Computed values

formula, space group, case, theory, remark, result, measured
AgSbSe, Pnma, -, SG4, -, mean atomic volume 28.4 Å^3/atom, -
Na2O, "P42/mnm, no. 136", -, r2SCAN, -, mean atomic volume 16.4 Å^3/atom, Na2O (Fm-3m): volume = 14.25 Å³/atom (diffraction)
Pb7STe6, "R-3m, no. 166", -, r2SCAN, -, computed minimum direct energy gap 0.944 eV, -
AlCu3Co, "I4mm, no. 107", -, EAM (force field), doubtful: the cell is unstable against strain in DFT, single-crystal elastic constant C44 70.42 GPa; VRH Poisson's ratio 0.395, -
PbZn5Se2Te4, P3m1, on the lattice of HgZn5Se2Te4, HSE06, -, computed minimum direct energy gap 1.602 eV, -
SnMgSe2, "P-6m2, no. 187", -, PBEsol, -, bulk modulus B 45 GPa, -
AuKC2N2, "R-3m, no. 166", -, PET-OMAD-S (machine-learned potential), -, isotropic shear modulus μ (Hill approximation) 8.09 GPa; Young's modulus (Voigt–Reuss–Hill average) 20.32 GPa; single-crystal elastic constant C11 14.93 GPa; single-crystal elastic constant C12 1.89 GPa; single-crystal elastic constant C13 16.09 GPa; single-crystal elastic constant C33 84.12 GPa, -
WVSi2C4, "P3m1, no. 156", -, PET-OMAD-S (machine-learned potential), without LO-TO splitting, top zone-centre optical mode 795 cm-1, -
AgTlVF6, F-43m, -4.5% biaxial strain in the (111) plane, r2SCAN, -, computed electronic band gap 0.00 eV, -
Ni2Ru3Mo, "Amm2, no. 38", -, OFR2, -, electronic density of states near the Fermi level (within about 0.2 eV) 1.047 states/eV per atom, -
Sn2RuNiLa, "P4/nmm, no. 129", -, r2SCAN, -, mean atomic volume 21.0 Å^3/atom, -
Y6As2P3Te, C2/m, on the lattice of La6As2P3Te, PBEsol, -, average distance from each atom to its closest neighbor 2.952 Å; mean bond length between the Y site and its 6 nearest neighbours 3.048 Å, -
ZrSrN2, "R-3m, no. 166", -, SevenNet-0 (machine-learned potential), without LO-TO splitting, top zone-centre optical mode 572 cm-1, -
TaWMo2Co12, P-6m2, -2% biaxial strain in the (0001) plane, MACE-MPA-0 (machine-learned potential), -, energy difference ΔE with respect to the unstrained lattice 15.10 meV atom⁻¹; avg. in-plane stress (+ = tension) -10.78 GPa, -
IrI3, "R-3, no. 148", -, vdW-DF-cx, -, enthalpy of formation -0.52 eV/atom, -
Ti5Si3, P63/mcm, -, LAK, -, electronic density of states near the Fermi level (within about 0.4 eV) 0.651 states/eV per atom, -
PF4, P1, on the lattice of AsF4, vdW-DF-C09, -, m_e* 1.86 m₀, -
GaS, "R-3m, no. 166", uniaxial [11-20] strain of +1.2%, HSE06+D3, -, m_e* 0.50 m₀, -
Mn2YB6, "Immm, no. 71", -, TM, doubtful: it includes the strain energy of another functional's geometry, enthalpy of formation -0.61 eV/atom, -
Al4NiCoRu2, "P4/mmm, no. 123", "P4/mmm-type order, 33% pairs of dissimilar atoms", r2SCAN, -, electronic density of states near the Fermi level (within about 0.4 eV) 0.490 states/eV per atom; ΔE relative to the P4/mmm ordered structure (100% unlike pairs) 42.22 meV atom⁻¹, -
YNiIn, P-62m, +3% biaxial strain in the (10-10) plane, WC, -, electronic density of states near the Fermi level (within about 0.2 eV) 0.816 states/eV per atom, -
LiMgPtSb, F-43m, -, r2SCAN, -, mean atomic volume 17.0 Å^3/atom, -
Cu2CoMnTe4, "P-42m, no. 111", -, BEEF-vdW, -, electronic density of states near the Fermi level (within about 0.4 eV) 0.630 states/eV per atom; maximum atom-resolved spin moment 3.332 Bohr magnetons, -
Mo2PtSe4Te2, "P3m1, no. 156", -, LDA, doubtful: it includes the strain energy of another functional's geometry, enthalpy of formation -0.24 eV/atom, -
Fe4UC4, "I4/m, no. 87", -, LDA+SOC, -, electronic density of states near the Fermi level (within about 0.2 eV) 1.310 states/eV per atom; maximum atom-resolved spin moment 0.059 Bohr magnetons; highest atom-resolved orbital moment m_L in absolute value 0.032 Bohr magnetons, -
Ba3As2S8, "P-3m1, no. 164", -, BLYP, -, hole conductivity effective mass (directional harmonic mean) 0.762 m₀, -
NiHfSr2O6, "Fm-3m, no. 225", -, PBEsol, -, mean atomic volume 11.8 Å^3/atom, -
Co5Ge3, Cmmm, -, PBEsol, -, electronic density of states near the Fermi level (within about 0.2 eV) 0.643 states/eV per atom; near-E_F spin polarization -2.84 %; maximum atom-resolved spin moment 0.416 Bohr magnetons, -
Mn4Sr2Si3Ge, "Amm2, no. 38", -, optB86b-vdW, -, magnetic moment per atom 0.76 Bohr magnetons per atom, -
Cu3AuPd6, C2, -, SevenNet-l3i5 (machine-learned potential), without LO-TO splitting, top zone-centre optical mode 206 cm-1, -
SnGeSSe, "P2/m, no. 10", -, AM05, doubtful: it includes the strain energy of another functional's geometry, enthalpy of formation -0.27 eV/atom, -
KCsTeSe, "P3m1, no. 156", -, PET-MAD-S 1.6+D3(BJ) (machine-learned potential), -, mean atomic volume 43.3 Å^3/atom, -